Calculated properties

Nb, (001) biaxial strain, ε = +1% by LDA -> average volume per atom 17.5 Å3/atom; vs observed: unstrained Nb (Im-3m): volume 17.98 Å³/atom (diffraction)
hexagonal HfB2, uniaxial strain ε = -3% along [11-20] by r2SCAN -> min. optical phonon freq. at Γ (imag. as negative) 439.4 1/cm
tetragonal Sn4CoMnCr6 (I4mm, no. 107) by r2SCAN (remark: doubtful: it includes the strain energy of another functional's geometry) -> enthalpy of formation 0.41 eV/atom
chalcopyrite GaAgTe2 by r2SCAN -> average volume per atom 30.7 Å3/atom; vs observed: volume 29.51 Å³/atom (diffraction)
Y2SbSe (P4/mmm) by MACE-MPA-0 (machine-learned potential) -> bulk elastic modulus 62 GPa
trigonal Y2C (P-3m1, no. 164) by r2SCAN -> ρ0λ within the basal plane 15.52 10⁻¹⁶ Ω m², out-of-plane (c-axis) ρλ product 37.79 10⁻¹⁶ Ω m²
TiIr2Ga (Fm-3m) by PBEsol -> enthalpy of formation -0.67 eV/atom
orthorhombic MoWTaHf (Cmm2, no. 35) by r2SCAN -> electron-phonon coupling strength λ 0.731, conduction-electron mean free path at 300 K 4.664 nm
hexagonal Al2Sr (P6/mmm, no. 191) by PBEsol -> enthalpy of formation -0.20 eV/atom
3R-WS2, uniaxial strain ε = -1.6% along [1-100] by LDA -> computed band gap 1.09 eV; vs observed: unstrained WS2 (3R, R3m): optical gap 2.07 eV
monoclinic SnZnCu2SeTe3 (Cm, no. 8), (001) biaxial strain, ε = +2% by PBEsol -> min. optical phonon freq. at Γ (imag. as negative) 50.45 1/cm
orthorhombic TaNb2AsBi2 (Imm2, no. 44) by r2SCAN (remark: without LO-TO splitting) -> highest Γ-point phonon frequency 241 1/cm